Calculations on BiIn$_2$Te (R$\bar{3}$m) with HSE06 yield a bulk modulus of 48 GPa.
With Stillinger-Weber (force field), we obtain for Zn$_6$S$_3$Se$_2$Te (P$\bar{4}$m2) a bulk modulus of 89 GPa.
With PBEsol, we obtain for rock-salt InN (Fm-3m) a bulk modulus of 179 GPa. In the lab, it shows a bulk modulus of 170 GPa.
With PET-OMAD-S (machine-learned potential), we obtain for Zr$_4$Ti$_2$N$_3$ (Cm) a bulk modulus of 170 GPa.
With PET-OMAD-S (machine-learned potential), we obtain for NbWGeSi$_3$ (P4/mmm) a bulk modulus of 180 GPa.
Calculations on RuCuAl2 (R3m) with PET-OMat-S (machine-learned potential) yield a bulk modulus of 132 GPa.
With PET-MAD-S 1.6+D3(BJ) (machine-learned potential), we obtain for MgY2Te4 (R-3m) a bulk modulus of 29 GPa.
Calculations on Ga$_4$NP$_2$Sb (P$\bar{4}$m2) with SevenNet-l3i5 (machine-learned potential) yield a bulk modulus of 74 GPa.
With PBEsol, we obtain for In2Ga3AsP4 (R3m) a bulk modulus of 72 GPa.
Calculations on Al$_2$CuNaSe$_4$ (I$\bar{4}$) with PET-MAD-S 1.6+D3(BJ) (machine-learned potential) yield a bulk modulus of 54 GPa.
With rigid-ion Morse (force field), we obtain for Zn$_3$SrBa$_2$O$_6$ (C2) a bulk modulus of 77 GPa.
With SOGGA, we obtain for Zr2AgCd (P4/mmm) a bulk modulus of 109 GPa.